With v2-sregTM, we obtain for MnFe3Co2 in No. 6 a magnetic moment per atom of 2.19 μB per atom. With SCAN, we obtain for Cu2MnCl4 in No. 82 (remark: doubtful: it includes the strain energy of another functional's geometry) a formation energy from the elements of -0.94 eV atom⁻¹. Calculations on Pt4S in P-421c (at 10 GPa) with rMS-RPBEl yield a density of states within about 0.2 eV of the Fermi energy of 0.462 states/eV per atom. With r²SCAN+D3(BJ), we obtain for PdHCl6 in C2/m a crystallographic density Dx of 3.116 g cm⁻³, an average distance from each atom to its closest neighbor of 2.022 angstrom, a unit-cell parameter a of 6.121 angstrom, a length of lattice vector b of 10.24 angstrom, a lattice constant c of 5.914 angstrom and a cell angle beta (conventional cell) of 113.0 degrees. Calculations on La2Zr2Se7 in No. 227 with M05 yield a computed E_gap of 2.56 eV. With r2SCAN meta-GGA, we obtain for In2Pd6B in No. 225 a wavenumber of the lowest-lying optical phonon at the Brillouin zone centre (negative if imaginary) of 53.29 cm⁻¹. Calculations on Ir7Sn in No. 225 with PET-MAD-S 1.6 (machine-learned potential) yield a Hill-averaged shear modulus GH of 158.4 GPa, a Young's modulus (Voigt–Reuss–Hill average) of 399.9 GPa, an elastic stiffness constant C11 of 441.7 GPa, an elastic stiffness constant C12 of 199.9 GPa, an elastic stiffness constant C44 of 189.8 GPa and a polycrystalline Poisson's ratio ν (Hill average) of 0.262. Calculations on KScSSe in No. 160 with MACE-MPA-0 (machine-learned potential) yield a volume per atom of 24.9 A^3/atom. With HLE17, we obtain for C4H4O2 in No. 4 an average electron effective mass of 2.67 m_0. With PET-OMat-S (machine-learned potential), we obtain for Hf5Al4 in P63/mcm an elastic stiffness constant C44 of 50.17 GPa, a polycrystalline Poisson's ratio ν (Hill average) of 0.268, a longitudinal acoustic velocity (polycrystalline average) of 4.438 km/s, a vt (polycrystal) of 2.497 km/s and a ΘD (elastic) of 308.0 K. With rVV10, we obtain for C8H6O2 in P21/c a computed minimum direct band gap of 2.676 eV. With optB88-vdW, we obtain for RuSe2 in No. 194 a density of states within about 0.2 eV of the Fermi energy of 1.055 states/eV per atom, a Hill-averaged shear modulus GH of 15.86 GPa, a Young's modulus (Voigt–Reuss–Hill average) of 42.82 GPa, a ΔE relative to the pyrite structure of 291.0 meV/atom and a polycrystalline Poisson's ratio ν (Hill average) of 0.350. Calculations on rhombohedral Bi2Se3 in No. 166 (under uniaxial strain of +3% in the [1-100] direction) with r²SCAN+D3(BJ) yield an E(ε) − E(0) of 5.201 meV/atom and a uniaxial stress (tension positive) of 1.953 GPa. Calculations on BaSbO3 in No. 12 (under uniaxial strain of +0.75% in the [001] direction) with HSE06 hybrid DFT (remark: doubtful) yield an average electron effective mass of 0.28 m_0. With PET-OMat-S (machine-learned potential), we obtain for TaPt3 in No. 221 a compression modulus of 282 GPa. With MEAM (force field), we obtain for CoNi2 in No. 12 (under uniaxial strain of -3% in the [010] direction) an E(ε) − E(0) of 5.133 meV/atom and a uniaxial stress (tension positive) of -4.873 GPa. Calculations on Ni3PdPt4Pb4 in No. 107 with r2SCAN meta-GGA yield a computed E_gap of 0.00 eV. With PBEsol+DMFT, we obtain for Co7CuN2 in No. 123 a computed E_gap of 0.00 eV. With r²SCAN+D3(BJ), we obtain for C4H4N2O3 in No. 2 (external pressure of 3 GPa) a volume per atom of 7.9 A^3/atom. Measurements on C4H4N2O3 (P-1) at ambient pressure find a volume of 9.08 Å³/atom (150 K, diffraction). Calculations on Ti4CN3 in Cmmm with r2SCAN meta-GGA yield a unit-cell parameter a of 6.028 angstrom, a length of lattice vector b of 8.531 angstrom, a lattice constant c of 3.011 angstrom, a crystallographic density Dx of 5.266 g cm⁻³, an average distance from each atom to its closest neighbor of 2.121 angstrom and a smallest first-neighbour distance of titanium of 2.108 angstrom. Calculations on Ba2AlNbO6 in No. 225 with SevenNet-0+D3(BJ) (machine-learned potential) (remark: without LO-TO splitting) yield an ω_max(Γ) of 748 cm⁻¹. With HISS, we obtain for CaIrAu in No. 74 a computed E_gap of 0.00 eV. With PBEsol+SOC, we obtain for L12 Ni3Fe in No. 221 a magnetic moment per atom of 1.17 μB per atom. In the lab, it shows a saturation moment per atom of 1.2 μB (Cu3Au type, 0 K, ordered state). Calculations on Fe2CoNiGe8 in No. 71 ((010) plane strained biaxially by -1.6%) with HSE06 hybrid DFT yield a density of states within about 0.4 eV of the Fermi energy of 0.181 states/eV per atom, a spin polarization near EF of 26.41 % and a largest atomic spin magnetic moment of 1.364 Bohr magnetons. Calculations on YTi2N3 in No. 139 ((001) plane strained biaxially by +2%) with DFT-LDA yield a computed E_gap of 0.00 eV. Calculations on Bi2RuTiO6 in No. 12 (external pressure of 8 GPa) with r2SCAN meta-GGA yield a volume per atom of 12.0 A^3/atom. With r2SCAN meta-GGA, we obtain for NbIrSi in No. 62 a volume per atom of 14.8 A^3/atom. Experimentally, it has a volume of 14.76 Å³/atom (diffraction). With rigid-ion Morse (force field), we obtain for Ba2Ti2SnO8 in No. 12 a wavenumber of the lowest-lying optical phonon at the Brillouin zone centre (negative if imaginary) of -84.45 cm⁻¹. With OFR2, we obtain for Rh3Co in No. 221 a magnetic moment per atom of 0.75 μB per atom. Calculations on Ga6N2P3As in No. 156 (shear strain of +3% between the [1-100] and [0001] directions) with optPBE-vdW yield an E(ε) − E(0) of 2.223 meV/atom and a τ_shear of 1.281 GPa. With r²SCAN+D3(BJ), we obtain for ZrTaNbMoS8 in No. 25 a volume per atom of 19.9 A^3/atom. With DFT-LDA, we obtain for FeCuGa2 in No. 123 (under uniaxial strain of -2.4% in the [001] direction) (remark: doubtful: it relaxed to a cell whose proportions differ from the given one's by over 8%) a volume per atom of 11.9 A^3/atom.